{"compound": "SnIn₂ZnN₄", "space_group": "I4̄, no. 82", "system": "applied [100]–[001] shear of +6.75%", "method": "HSE06", "calculated band gap E_g [eV]": 0.7}
{"compound": "ZnGeAs2", "space_group": "R3m", "method": "vdW-DF-cx", "DOS near E_F (about ±0.2 eV) [states/eV per atom]": 0.153, "mean carrier speed at the Fermi energy [10⁵ m/s]": 4.430}
{"compound": "Cd₂SnK₂Te₄", "space_group": "C2/m, no. 12", "method": "r²SCAN", "remark": "doubtful", "CBM effective mass [mₑ]": 0.31}
{"compound": "potassium acid fluoride", "space_group": "R3̄m, no. 166", "method": "DD-r2SCANH", "calculated min. direct gap [eV]": 13.30}
{"compound": "Ni₆Ru₃WMo₂", "space_group": "C2/m, no. 12", "method": "r²SCAN", "DOS near E_F (about ±0.4 eV) [states/eV per atom]": 0.832, "highest phonon frequency at q = 0 for the cell used in the calculation [cm-1]": 255.7, "excess enthalpy over a mechanical mixture of P4/mmm WRuNi₂ and P4/mmm MoRuNi₂ [meV atom⁻¹]": -0.709}
{"compound": "Cd₃GeI₈", "space_group": "R3̄m, no. 166", "system": "(0001) in-plane biaxial strain of +0.5%", "method": "rVV10", "total energy per atom referenced to zero strain [meV atom⁻¹]": 0.262, "average in-plane normal stress (+ tensile, − compressive) [GPa]": 0.228}
{"compound": "ZnNi₂Sc₃", "space_group": "P4/mmm, no. 123", "system": "(100) in-plane biaxial strain of +2.4%", "method": "HSE06", "DOS near E_F (about ±0.2 eV) [states/eV per atom]": 0.527, "total energy per atom referenced to zero strain [meV atom⁻¹]": 6.378, "average in-plane normal stress (+ tensile, − compressive) [GPa]": 2.945}
{"compound": "HfZrW4", "space_group": "F-43m", "method": "HSE06", "DOS near E_F (about ±0.2 eV) [states/eV per atom]": 0.278}
{"compound": "ordered HgS₀.₂Se₀.₈", "space_group": "I4/mmm, no. 139", "method": "HSE06", "average volume per atom [Å^3/atom]": 23}
{"compound": "Rb2PdF3I", "space_group": "Amm2", "method": "PBEsol", "lowest optical phonon frequency at Γ (imaginary shown as negative) [cm-1]": 37.35}
{"compound": "AuTi₄AsO₂", "space_group": "P6̄m2, no. 187", "method": "MACE-MPA-0 (machine-learned potential)", "remark": "doubtful: it relaxed to a cell whose proportions differ from the given one's by over 8%", "E_f [eV atom⁻¹]": -1.5}
{"compound": "PbIn₂SrCl₆", "space_group": "R3, no. 146", "method": "HLE17", "m_h* (harmonic average over directions) [mₑ]": 3.914}
{"compound": "L12 Ni3Ge", "space_group": "Pm-3m", "system": "+1.6% uniaxial strain along [111], other dimensions held", "method": "HSE06", "DOS near E_F (about ±0.2 eV) [states/eV per atom]": 0.361, "mean carrier speed at the Fermi energy [10⁵ m/s]": 1.826, "total energy per atom referenced to zero strain [meV atom⁻¹]": 3.062, "σ_uniaxial (tensile > 0) [GPa]": 5.422}
{"compound": "SnNiCdSe₄", "space_group": "I4̄, no. 82", "system": "with the lattice vectors of CdZnSnSe₄", "method": "LDA", "net magnetic moment μ [Bohr magnetons per atom]": 0.3}
{"compound": "BiHgOSe", "space_group": "C2, no. 5", "method": "WC", "E_f [eV atom⁻¹]": -0.7}
{"compound": "Mo₄Ta₃", "space_group": "R3m, no. 160", "method": "PBEsol", "E_f [eV atom⁻¹]": -0.1}
{"compound": "ordered Sn₀.₅Si₂.₅N₄", "space_group": "Pm, no. 6", "method": "PET-OMAD-S+D3(BJ) (machine-learned potential)", "E_f [eV atom⁻¹]": -1.0}
{"compound": "SnAu₂SSe₂", "space_group": "Cmc2₁, no. 36", "method": "PBEsol", "calculated band gap E_g [eV]": 0.6}
{"compound": "Sn₂CdI₃Br₃", "space_group": "Cm, no. 8", "method": "rVV10", "E_f [eV atom⁻¹]": -1.0}
{"compound": "C₂HgN₂S₂", "space_group": "C2/m, no. 12", "system": "at 0.5 GPa", "method": "optPBE-vdW", "remark": "without LO-TO splitting", "highest-frequency Γ mode without LO–TO splitting [cm-1]": 2102, "expt.": "C2HgN2S2 (C2/m) at ambient pressure: highest zone-centre phonon 2112 cm⁻¹ (Raman spectroscopy)"}
{"compound": "InY₃", "space_group": "P4/mmm, no. 123", "method": "r²SCAN", "remark": "doubtful", "(ρλ)_c [10⁻¹⁶ Ω m²]": 21.62}
{"compound": "Hg₂Zn₃BeS₅Se", "space_group": "Cm, no. 8", "method": "PET-MAD-S 1.6 (machine-learned potential)", "bulk modulus B [GPa]": 66}
{"compound": "Na2InGaTe4", "space_group": "I-42m", "method": "PBEsol", "average volume per atom [Å^3/atom]": 36}
{"compound": "V₂MoN", "space_group": "P4/nmm, no. 129", "method": "rSCAN", "remark": "doubtful: it includes the strain energy of another functional's geometry", "E_f [eV atom⁻¹]": -0.4}